Ag2H2P2O7 (Fddd): calculated and measured properties

Volume
- calculated, DFT-r2SCAN: 11.5 Å³/atom
- expt.: 11.62 Å³/atom (diffraction)